Compound; Symmetry; Case; Functional; Remark; Result; lab value
Ba2ZrTiO6; Fm-3m; at 5 GPa; HSE06; -; computed band gap Eg 3.9 eV; Ba2ZrTiO6 (alloy, Pm-3m) at ambient pressure: band gap = 3.3 eV (diffuse reflectance)
Ge1 Hf2 O8 Zr1; P-4m2, tetragonal; -; PBEsol; -; formation energy per atom -3.0 eV/atom; -
AlTiGeN; P-6m2; at 3 GPa; rev-vdW-DF2; -; average volume per atom 15 A^3/atom; -
CSi5; Imm2; -; PET-OMat-S (machine-learned potential); -; formation energy per atom 0.1 eV/atom; -
Mo1 S1 Se1; P-6m2, hexagonal; -; GW (G0W0 from PBE); -; computed minimum direct energy gap 1.299 eV; -
Cs2ZrI6; Fm-3m; +1.6% biaxial strain in the (001) plane; LDA; -; average volume per atom 40 A^3/atom; -
Cr1 Nb3 S6; P6322, hexagonal; spins ferromagnetic; PBE; doubtful: it includes the strain energy of another functional's geometry; formation energy per atom -1.2 eV/atom; -
Ga1 Mn1 Pt1; P63/mmc, hexagonal; -; PBEsol; -; total magnetic moment per atom 1.1 μB per atom; saturation moment per atom = 0.8767 μB (Ni2In type, powder, 4 K, VSM magnetometry)
ThAl; Cmcm; +2.4% uniaxial strain along [100]; r²SCAN; -; lowest q = 0 optical phonon frequency ν_opt (minus sign if imaginary) 81.20 cm⁻¹; -
C4 Hf2 Nb1 Ta1; Cmmm, orthorhombic; -; WC; doubtful: it includes the strain energy of another functional's geometry; energy relative to the P2/m ordering 18.35 meV/atom; -
Mg1 S4 Te2 Zn5; P3m1, trigonal; -; GLLB-SC; -; average electron effective mass 0.19 m0; -
ordered Sc0.75In0.25N; Cmmm, orthorhombic; -; GW (G0W0 from PBE); -; computed minimum direct energy gap 1.671 eV; -
zinc-blende indium phosphide; -; +2.4% biaxial strain in the (001) plane; PBEsol; -; average electron effective mass 0.04 m0; unstrained InP (F-43m): electron mass = 0.077 m_e (conductivity)
As1 Ni6 P3 Sc1; P-6, hexagonal; on the lattice of ScRh6AsP3; PBEsol; -; DOS near EF (about ±0.4 eV) 0.708 states/eV per atom; -
eskolaite (chromia); -; -; optB86b-vdW; not the ground state; max. atomic spin moment ms 2.859 μ_B; ordered moment = 2.8 μB (for Cr, 4.2 K)
Al1 B1 In1 N3; P3m1, trigonal; -; LDA; -; formation energy per atom -0.7 eV/atom; -
TaBiSb2O10; Pm; -; PBE; doubtful; DOS near EF (about ±0.4 eV) 0.189 states/eV per atom; -
Pt1 Rb2 S2; Immm, orthorhombic; +1.5% biaxial strain in the (001) plane; HSE06@PBE; -; computed band gap Eg 2.2 eV; -
zinc-blende aluminum arsenide; F-43m, cubic; -1.5% uniaxial strain along [111]; GFN1-xTB (tight binding); without LO-TO splitting; maximum zone-center phonon frequency (no LO-TO splitting) 345 cm⁻¹; unstrained AlAs (zinc blende, F-43m): highest zone-centre phonon = 363 cm⁻¹ (Raman)
Br6 Os1 Tl2; Fm-3m, cubic; -; HSEsol; -; computed band gap Eg 0.0 eV; -
titanium aluminide; P-6m2, hexagonal; -; PBE; without LO-TO splitting; maximum zone-center phonon frequency (no LO-TO splitting) 336 cm⁻¹; -
Al1 In1 N1 Sb1; Pm, monoclinic; -; optB88-vdW; doubtful: it includes the strain energy of another functional's geometry; formation energy per atom -0.3 eV/atom; -
aluminum fluoride; Pm-3m, cubic; -; LDA; -; average volume per atom 11 A^3/atom; AlF3 (R-3c): volume = 10.90 Å³/atom (diffraction)
Al2 Co1 Pt1; P4/mmm, tetragonal; +2% biaxial strain in the (001) plane, other dimensions held; optB86b-vdW; -; total magnetic moment per atom 0.2 μB per atom; -
Ba1 Cl1 Sb1 Sr1; P4/mmm, tetragonal; on the lattice of BaSrAsCl; LDA; -; DOS near EF (about ±0.2 eV) 0.147 states/eV per atom; -
Nb1 O4 V1; P-4m2, tetragonal; on the lattice of LuNbO4; SCAN; -; total magnetic moment per atom 0.3 μB per atom; -
Na2In2GeS6; Cc; +2.25% uniaxial strain along [100], other dimensions held; HSE06@PBE; -; computed band gap Eg 3.2 eV; unstrained Na2In2GeS6 (Cc): band gap = 3.17 eV (powder, 298 K, UV-vis diffuse reflectance)
ordered MoS1.5Se0.5; -; 2D sheet; HSE06@PBE; -; computed band gap Eg 2.3 eV; -
ordered MnSe0.25Te0.75; P4mm, tetragonal; -1% biaxial strain in the (001) plane; PBE; -; max. atomic spin moment ms 3.551 μ_B; -
Ca1 Cd2 P2; P-3m1, trigonal; -; PBE; -; average volume per atom 23 A^3/atom; volume = 22.28 Å³/atom (diffraction)
gallium phosphide; Pa-3, cubic; -; r²SCAN; -; average volume per atom 19 A^3/atom; GaP (F-43m): volume = 20.24 Å³/atom (diffraction)
AlSiGeTaO8; I-4m2; +1% biaxial strain in the (001) plane; GLLB-SC; -; hole effective mass mh* harmonically averaged over directions 1.555 m0; -